Computed values

1. CaIn2Si2 (#99): PET-OMat-S (machine-learned potential) (remark: without LO-TO splitting) ω_max(Γ) 352 cm-1
2. ZrW2N3 (I4/mmm): PBE (remark: without LO-TO splitting) ω_max(Γ) 598 cm-1
3. GaP (#194): GFN1-xTB (tight binding) (remark: doubtful: it relaxed to a cell whose proportions differ from the given one's by over 8%; without LO-TO splitting) ω_max(Γ) 390 cm-1 [observed: GaP (zincblende, F-43m): highest zone-centre phonon 365 cm⁻¹ (quoted experimental phonon frequency)]
4. GaAs: PBE (remark: without LO-TO splitting) ω_max(Γ) 252 cm-1 [observed: highest zone-centre phonon 269 cm⁻¹ (far-infrared ellipsometry)]